DFT results

Within r²SCAN, CuZnGaSe₃ (#1) (Cm-ordered, unlike-pair fraction 71%) is found to have a V/N of 22.2 Å³ per atom.

Within PET-OMat-S (machine-learned potential), Ta₂Ni (#139) is found to have a V/N of 15.7 Å³ per atom. Experimentally, Ta2Ni (I4/mcm) has a volume of 15.69 Å³/atom (diffraction).

Within GGA-PBEsol, SnGe (#12) ((010)-plane biaxial strain: -1.2%) is found to have a V/N of 22.2 Å³ per atom.

ScAl2BP4 (Imm2) was studied in MACE-MPA-0 (machine-learned potential), where its V/N equals 18.9 Å³ per atom.

Within optPBE-vdW, Mg₄SeSTe₂ (#39) is found to have a V/N of 29.3 Å³ per atom.

monoclinic gallium(III) sulfide (#9) ((001)-plane biaxial strain: +1.2%) was studied in HSE, where its V/N equals 22.5 Å³ per atom. In the lab, unstrained Ga2S3 (Cc) shows a volume of 21.34 Å³/atom (294 K, diffraction).

Ir₂PtCu (#123) was studied in r²SCAN+rVV10, where its V/N equals 13.7 Å³ per atom.

Within MEAM (force field), Mn₃Fe₂Ni₂ (#44) is found to have a V/N of 11.9 Å³ per atom.

Within r²SCAN, YPd₂ (#227) (remark: doubtful: two programs disagree under PBEsol) is found to have a V/N of 18.7 Å³ per atom.

CuAg₃Au₃In₅ (#156) was studied in N12, where its V/N equals 21.5 Å³ per atom.

Within rMS-RPBEl, TaMoCr₂C₂ (#6) is found to have a V/N of 11.5 Å³ per atom.

Ag₂AuSn (#156) was studied in DFT-LDA, where its V/N equals 18.3 Å³ per atom.

C₃H₅N₃O₈ (#36) ((001)-plane biaxial strain: -0.5%) was studied in r²SCAN+rVV10, where its V/N equals 9.7 Å³ per atom. In experiments on unstrained C3H5N3O8 (Cmc21), the volume is 10.48 Å³/atom (293 K, diffraction).

Within r²SCAN, Zr₆VSb₂ (#189) is found to have a V/N of 21.9 Å³ per atom.

W₂MoCo₃ (#25) (P = 6 GPa) was studied in r²SCAN, where its V/N equals 12.7 Å³ per atom.

MgHF (#129) was studied in GGA-PBEsol, where its V/N equals 9.5 Å³ per atom.

Within SCAN+rVV10, LaZnSi (#187) is found to have a V/N of 22.2 Å³ per atom.

Ti₃Co₂Au₃ (#189) (P = 2 GPa) was studied in GGA-PBEsol, where its V/N equals 14.4 Å³ per atom.

Within r²SCAN+rVV10, silica (#182) is found to have a V/N of 15.4 Å³ per atom. Measurements on SiO2 (P3221) find a volume of 12.57 Å³/atom (diffraction).

Ti₂Nb₃Ru₅ (#123) (P = 10 GPa) was studied in HSE, where its V/N equals 14.4 Å³ per atom.

Within r²SCAN, Ga₃Al₅N₇As (#156) is found to have a V/N of 12.5 Å³ per atom.

Within GGA-PBEsol, 87R-SiC (R3m) (-1.2% biaxial strain in the (11-20) plane) is found to have a V/N of 10.1 Å³ per atom. When unstrained SiC (R3m) is measured, the volume is 10.34 Å³/atom (diffraction).

Within rSCAN, Hf₂RuAl₃ (#194) is found to have a V/N of 16.6 Å³ per atom.

Within r²SCAN, RbKPb₂As₂ (#156) is found to have a V/N of 34.5 Å³ per atom.

rhombohedral perovskite LaCuO₃ ((0001)-plane biaxial strain: -1%) was studied in r²SCAN, where its V/N equals 11.3 Å³ per atom. As measured, unstrained LaCuO3 (R-3c) has a volume of 11.54 Å³/atom (diffraction).

Within r²SCAN, BaSn₂Te₃ (#164) is found to have a V/N of 36.3 Å³ per atom.

In₆Al₂P₃As₅ (#160) was studied in PET-OMat-S (machine-learned potential), where its V/N equals 26.8 Å³ per atom.

Within optPBE-vdW, Ti₆C₃N₂ (#12) ((010)-plane biaxial strain: -2%) is found to have a V/N of 10.6 Å³ per atom.

Within rev-vdW-DF2, antimony telluride (#42) is found to have a V/N of 33.6 Å³ per atom. In the lab, Sb2Te3 (R-3m) shows a volume of 31.24 Å³/atom (diffraction).

BaPdPb₃ (#107) was studied in PET-OMat-S (machine-learned potential), where its V/N equals 31.0 Å³ per atom.

C₆H₈N₈S₈ (#12) (P = 3 GPa) was studied in HSE06+D3(BJ), where its V/N equals 11.6 Å³ per atom.

Within rev-vdW-DF2, zirconium triselenide (#11) ((001)-plane biaxial strain: +2%) is found to have a V/N of 24.6 Å³ per atom. Measurements on unstrained ZrSe3 (P21/m) find a volume of 23.74 Å³/atom (diffraction).